{"compound": "Ni5Cu3In4", "space_group": "P3m1, No. 156", "system": "at 16 gigapascals", "method": "DFT-PBEsol", "mean atomic volume [Å3/atom]": 12.6}
{"compound": "CoIrSi", "space_group": "P63/mmc, No. 194", "system": "fixed CoNiSi cell", "method": "DFT-PBEsol", "mean distance to the closest neighbouring atom [angstrom]": 2.297, "average distance from the Ir site to its 14 nearest neighbors [angstrom]": 2.525}
{"compound": "beta1-Cu3Al", "system": "(110) biaxial strain, ε∥ = +1.5%, ε⊥ = 0", "method": "DFT-PBEsol", "electronic DOS in a window of about ±0.2 eV centered on the Fermi energy [states/eV per atom]": 0.270, "⟨vF⟩ [10⁵ m/s]": 11.72, "strain energy per atom [meV atom⁻¹]": 5.401, "mean biaxial stress (tension positive) [GPa]": 4.993}
{"compound": "MoW6Al", "space_group": "R-3m", "method": "r2SCAN+SOC", "mean atomic volume [Å3/atom]": 15.7}
{"compound": "Ti2V2SSe7", "space_group": "P3m1, No. 156", "method": "r2SCAN+D3(BJ)", "mean atomic volume [Å3/atom]": 20.9}
{"compound": "gamma-Mg2GeO4", "method": "DFT-r2SCAN", "single-crystal elastic constant C44 [GPa]": 125.4, "νH": 0.249, "longitudinal wave velocity of the polycrystalline aggregate [km/s]": 8.645, "polycrystalline transverse sound velocity [km/s]": 4.999, "θD from the mean sound velocity [K]": 766.9, "experiment": "C44 = 126 GPa (spinel, single crystal, 298 K), longitudinal speed of sound = 8.54 km/s (spinel, polycrystal), transverse speed of sound = 4.9 km/s (spinel, polycrystal)"}
{"compound": "Hf2CoGe", "space_group": "P21/m, No. 11", "method": "SevenNet-0 (machine-learned potential)", "remark": "doubtful: it relaxed to a cell whose proportions differ from the given one's by over 8%", "shear modulus (VRH average) [GPa]": 27.50, "Hill-averaged Young's modulus [GPa]": 77.19, "νH": 0.403, "longitudinal wave velocity of the polycrystalline aggregate [km/s]": 3.824, "polycrystalline transverse sound velocity [km/s]": 1.539, "θD from the mean sound velocity [K]": 200.0}
{"compound": "Ni3Pt9Al4", "space_group": "Amm2, No. 38", "method": "SevenNet-l3i5 (machine-learned potential)", "softest optical mode frequency at q = 0 (negative if unstable) [1/cm]": 58.60}
{"compound": "LuTaS4", "space_group": "P2/m, No. 10", "system": "fixed ScTaS4 cell", "method": "HSE06+D3(BJ)", "computed minimum direct band gap [eV]": 0.452, "shear modulus (VRH average) [GPa]": 39.77, "Hill-averaged Young's modulus [GPa]": 96.95, "νH": 0.219}
{"compound": "CH4N2S", "space_group": "P21/c", "system": "at 8 GPa", "method": "HISS", "computed minimum direct band gap [eV]": 5.488}
{"compound": "Mn3FeAl4", "space_group": "P4/mmm, No. 123", "system": "-1.5% uniaxial strain parallel to [001]", "method": "PBEsol+DMFT", "maximum PM-phase persistent d-shell moment [Bohr magnetons]": 2.109, "max. instantaneous d moment [Bohr magnetons]": 2.649}
{"compound": "ZrNbSe4", "space_group": "P2/m, No. 10", "system": "-3% uniaxial strain parallel to [001]", "method": "GFN1-xTB (tight binding)", "remark": "doubtful: it relaxed to a cell whose proportions differ from the given one's by over 8%", "mean atomic volume [Å3/atom]": 20.3}
{"compound": "FeCo2Ir2ZnGa2", "space_group": "Fmm2", "method": "DFT-r2SCAN", "net magnetization [μB per atom]": 0.68}
{"compound": "Rh8Cu", "space_group": "I4/mmm, No. 139", "method": "SevenNet-l3i5 (machine-learned potential)", "single-crystal elastic constant C44 [GPa]": 141.6, "νH": 0.326, "longitudinal wave velocity of the polycrystalline aggregate [km/s]": 5.640, "polycrystalline transverse sound velocity [km/s]": 2.866, "θD from the mean sound velocity [K]": 396.6}
{"compound": "CrIr4", "space_group": "I4/m, No. 87", "method": "rMS-RPBEl", "electronic DOS in a window of about ±0.2 eV centered on the Fermi energy [states/eV per atom]": 0.917}
{"compound": "Zr2OsCo", "space_group": "R-3m, No. 166", "method": "DFT-r2SCAN", "remark": "not the ground state", "electronic DOS in a window of about ±0.4 eV centered on the Fermi energy [states/eV per atom]": 0.512, "maximum spin magnetic moment on a single atom [Bohr magnetons]": 1.602}
{"compound": "InAl3BN5", "space_group": "Cm, No. 8", "method": "DFT-HSE06", "mean atomic volume [Å3/atom]": 10.2}
{"compound": "CF4", "space_group": "Fdd2, No. 43", "method": "PET-MAD-S 1.6+D3(BJ) (machine-learned potential)", "mean atomic volume [Å3/atom]": 12.4, "experiment": "CF4 (C2/c): volume = 13.32 Å³/atom (diffraction)"}
{"compound": "Cu6Sn5", "space_group": "C2/c, No. 15", "method": "DFT-PBEsol", "ΔEf [eV atom⁻¹]": -0.05, "experiment": "formation enthalpy = -0.07293 eV/atom (η', 298 K)"}
{"compound": "Co2CuAl3", "space_group": "P4/mmm", "system": "+1.5% biaxial strain in the (100) plane, other dimensions held", "method": "BEEF-vdW", "electronic DOS in a window of about ±0.2 eV centered on the Fermi energy [states/eV per atom]": 0.465, "strain energy per atom [meV atom⁻¹]": 5.557, "mean biaxial stress (tension positive) [GPa]": 4.670}
{"compound": "Al6S2OSe6", "space_group": "Imm2", "method": "DFT-HSE06", "computed minimum direct band gap [eV]": 3.903}
{"compound": "Tl2Mn3Se4", "space_group": "Fmmm, No. 69", "method": "DFT (LDA)", "remark": "not the ground state", "maximum spin magnetic moment on a single atom [Bohr magnetons]": 2.909}
{"compound": "Mn3Se4", "space_group": "Fd-3m", "system": "on the lattice of Ni3Se4", "method": "DFT-HSE06", "electronic DOS in a window of about ±0.4 eV centered on the Fermi energy [states/eV per atom]": 0.039, "spin polarization near the Fermi level [%]": 44.40, "maximum spin magnetic moment on a single atom [Bohr magnetons]": 4.114}
{"compound": "Mn3N2", "space_group": "I4/mmm, No. 139", "method": "DFT-r2SCAN", "remark": "doubtful: it includes the strain energy of another functional's geometry", "ΔEf [eV atom⁻¹]": -0.22, "experiment": "formation enthalpy = -194 kJ/mol (give or take 0.016, for the composition Mn₃N₁.₉₅, by oxide melt solution calorimetry)"}
{"compound": "AgTiPt6", "space_group": "P4/mmm, No. 123", "method": "DFT-r2SCAN", "electronic DOS in a window of about ±0.2 eV centered on the Fermi energy [states/eV per atom]": 0.804}
{"compound": "SnSiO4", "space_group": "F-43m, No. 216", "method": "DFT-PBEsol", "CBM effective mass [m₀]": 0.48}
{"compound": "Y2WMoGe2C", "space_group": "Cm", "system": "+3% uniaxial strain along [001]", "method": "DFT (LDA)", "remark": "doubtful: the average over energy may be far from the value at the Fermi level itself, and can even change the other way", "electronic DOS in a window of about ±0.2 eV centered on the Fermi energy [states/eV per atom]": 0.286}
{"compound": "BaYCu2Si2", "space_group": "P-3m1, No. 164", "system": "fixed BaYCu2Ge2 cell", "method": "DFT-HSE06", "electronic DOS in a window of about ±0.2 eV centered on the Fermi energy [states/eV per atom]": 0.346}
{"compound": "Ti4NiAg", "space_group": "P4/mmm", "system": "+2% biaxial strain in the (110) plane", "method": "HSEsol", "computed Eg [eV]": 0.00}
{"compound": "La8P2Te4SeS", "space_group": "C2/m, No. 12", "method": "DFT-r2SCAN", "D_calc [g/cc]": 6.064, "mean distance to the closest neighbouring atom [angstrom]": 3.048, "a [angstrom]": 15.16, "b-axis lattice constant [angstrom]": 8.755, "unit-cell edge length c [angstrom]": 8.966, "conventional unit cell angle β [°]": 124.3}
{"compound": "Fr2PdF6", "space_group": "Fm-3m, No. 225", "method": "PET-MAD-S 1.6 (machine-learned potential)", "softest optical mode frequency at q = 0 (negative if unstable) [1/cm]": 60.18}
{"compound": "Zr3PtPdNiGa3", "space_group": "P-62m, No. 189", "method": "MACE-MPA-0 (machine-learned potential)", "single-crystal elastic constant C44 [GPa]": 68.51, "νH": 0.345, "longitudinal wave velocity of the polycrystalline aggregate [km/s]": 4.679, "polycrystalline transverse sound velocity [km/s]": 2.276, "θD from the mean sound velocity [K]": 295.0}